Simulation summary

Crystal  Symmetry  System  Functional  Remark  Result  experiment
magnesite (magnesium carbonate)  -  (0001) in-plane biaxial strain of +0.75%  GGA-PBEsol  -  atomic volume 9.4 Å³ per atom  unstrained MgCO3 (R-3c): volume = 9.31 Å³/atom (diffraction)
α-AuO₂F₆  -  -  B3LYP  -  magnetic moment per atom 0.11 μ_B/atom  -
rhombohedral ordered Na₀.₅Li₀.₅SnI₃  R3  -  GGA-PBEsol  -  bulk modulus B0 17 GPa  -
orthorhombic ordered Ga₀.₅Al₀.₅As₀.₅Sb₀.₅  Pmm2  external pressure of 4.5 GPa  r²SCAN  without LO-TO splitting  ω_max(Γ) 373 cm^-1  -
tetragonal HfNi₂Si₂  I4/mmm  external pressure of 5 GPa  HSE  -  lowest Γ-point phonon frequency excluding acoustic modes (imaginary reported as negative) 150.8 cm^-1  -
rhombohedral CdHg₂Be₂Te₅  R3m  -  PET-OMAD-S (machine-learned potential)  -  stiffness matrix element C44 14.50 GPa; ν (Hill average) 0.337; longitudinal sound velocity vl (polycrystalline) 3.183 km/s; speed of sound (shear waves, polycrystal) 1.577 km/s; elastic Debye temperature θD 170.9 K  -
wurtzite aluminum arsenide  P6₃mc  -1.2% [0001] uniaxial strain  SG4  -  atomic volume 22.6 Å³ per atom  unstrained AlAs (F-43m): volume = 22.67 Å³/atom (diffraction)
tetragonal Ta₂W  P4/nmm  -  HSE  without LO-TO splitting  ω_max(Γ) 197 cm^-1  -
tetragonal CaPtN  P4₂/mmc  +4.5% equibiaxial strain in (110), other strain components zero  PET-MAD-S 1.6 (machine-learned potential)  without LO-TO splitting  ω_max(Γ) 734 cm^-1  -
Sr2AsBr  R-3m  +2.4% biaxial strain in the (0001) plane  HSE  -  theoretical band gap 2.07 eV  -
trigonal GaB₃As₃Sb  P3m1  -  SCAN  -  atomic volume 16.9 Å³ per atom  -
hexagonal chromium diarsenide (CrAs₂)  P6̄m2  -  GGA-PBEsol  without LO-TO splitting  ω_max(Γ) 350 cm^-1  -